Computed values

r²SCAN+rVV10 run on SrPtO₃ (Pnma, no. 62), elements: metals finished: energy cost of the most favourable interchange of two atoms of different species = 3.44 eV
r2SCAN meta-GGA run on NaNb₃N₄ (P3̄m1, no. 164), (0001) surface finished: E_vac − EF = 2.19 eV
HSE06 hybrid DFT run on Li₃Bi (Pm3̄m, no. 221) finished: calculated energy band gap = 1.84 eV [measured: Li3Bi (Fm-3m): band gap 0.7 eV (thermal gap)]
r²SCAN+U+rVV10 run on Tl₂₃Cu₈TcBr₄₈ (P1̄, no. 2) finished: G-modulus = 8 GPa, Young's modulus (Y) = 23 GPa
DD-RSH-CAM with spin-orbit coupling run on Mg₃HgBe₄Te₈ (P4̄, no. 81) finished: calculated energy band gap = 2.41 eV
r²SCAN+rVV10 run on InGa₃O₆ (Cm, no. 8) finished: magnetic moment per atom = 0.00 μ_B/atom
r²SCAN+rVV10 run on BaCu₂Te₂ (I4/mmm, no. 139) finished: calculated direct band gap = 0.34 eV
r2SCAN meta-GGA run on antiperovskite La3AlN (Pm-3m), (100) surface finished: specific surface energy = 0.87 J m⁻²
r2SCAN meta-GGA run on MgMo3Se4 (P1) finished: G-modulus = 37 GPa, Young's modulus (Y) = 94 GPa
r2SCAN meta-GGA run on Sr₆Mn₂TiGe₃O₁₈ (P4mm, no. 99) finished: B0 = 192 GPa
HSEsol run on In₁₆GeTe₇S₁₆ (Cmm2, no. 35) finished: magnetic moment per atom = 0.00 μ_B/atom
HSE06 hybrid DFT run on Mg₃ZnO₄ (P6₃/mmc, no. 194) (remark: or more) finished: minimum vertical separation between the two lowest conduction bands near the CBM (HSE06) = 3 eV
r2SCAN meta-GGA run on Hf3Si2As4 (Pmmn) finished: B0 = 128 GPa
r2SCAN meta-GGA run on Sc₂In₂Zr₂N₃ (P3̄m1, no. 164) finished: magnetic moment per atom = 0.00 μ_B/atom
revTPSS run on KMo₅SeS₉ (P1̄, no. 2) finished: V/N = 23.5 Å^3/atom
r2SCAN meta-GGA run on SrCa₂MoO₆ (P1̄, no. 2) finished: r2SCAN high-frequency relative permittivity = 3.96
r2SCAN meta-GGA run on Mg₃InN (Pm3̄m, no. 221) finished: formation energy = -0.43 eV per atom
r²SCAN+rVV10 run on AuVO₄ (P2₁/m, no. 11) finished: V/N = 14.0 Å^3/atom
r2SCAN meta-GGA run on ScZr₂V₃N₃ (P4/mmm, no. 123) finished: crystallographic density Dx = 6.11 g/cm^3, ΔE vs. competing phases = 1 meV atom⁻¹, cohesive energy (E_coh) = 6.25 eV per atom, N(EF) = 0.40 per eV per atom
r²SCAN+U+rVV10 run on maricite-type AgMnVO₄ finished: B0 = 110 GPa
HSE06 hybrid DFT run on MoO₃ (Ama2, no. 40) finished: calculated direct band gap = 4.57 eV [measured: MoO3 (orthorhombic alpha-MoO3, Pnma): smallest direct gap 3.2 eV (nanostructure, diffuse reflectance spectroscopy)]
r2SCAN meta-GGA run on Ti₂RuCu₂ (I4/mmm, no. 139) finished: V/N = 13.6 Å^3/atom
r2SCAN meta-GGA run on L12 Ni3Pt (Pm-3m) finished: crystallographic density Dx = 12.96 g/cm^3, ΔE vs. competing phases = -10 meV atom⁻¹, cohesive energy (E_coh) = 5.00 eV per atom, N(EF) = 1.29 per eV per atom
r2SCAN meta-GGA run on Li₁₃InNb₁₄O₂₈ (P3, no. 143), (101̄1) surface (remark: may be polar) finished: specific surface energy = 1.49 J m⁻²
r2SCAN meta-GGA run on MnFeGe (Pnma) finished: B0 = 139 GPa
r2SCAN meta-GGA run on SnGeO₄ (P2₁/c, no. 14) finished: magnetic moment per atom = 0.00 μ_B/atom
r²SCAN+rVV10 run on La₆Ge₆V₅S₂₂ (P1̄, no. 2) finished: formation energy = -1.43 eV per atom
r2SCAN meta-GGA run on RuB₂ (R3̄m, no. 166), (101̄1) surface, slab: large finished: E_ads of H₂O (r2SCAN) = -0.79 eV, E_ads of NH₃ (r2SCAN) = -1.65 eV, adsorption energy of H₂O relative to that of NH₃ at the r²SCAN level = 0.86 eV
derived from HSE06, and from the study of self-trapping (r²SCAN+rVV10, with the carrier's self-interaction removed), with any spin-orbit correction run on CsKIn₂F₆ (Pmn2₁, no. 31) finished: calculated separation of the self-trapped hole level from the CBM (any SOC correction included in the gap) = 1.10 eV
r2SCAN meta-GGA run on LuSiO₂N (C2/c, no. 15) finished: crystallographic density Dx = 6.60 g/cm^3, ΔE vs. competing phases = 35 meV atom⁻¹, cohesive energy (E_coh) = 6.69 eV per atom
r²SCAN+rVV10 run on Cs4PdTe2Cl2 (Cmmm), (201) surface finished: specific surface energy = 0.34 J m⁻²
r²SCAN+rVV10 run on CsHg₂Cl₂ (P4/mmm, no. 123) finished: magnetic moment per atom = 0.00 μ_B/atom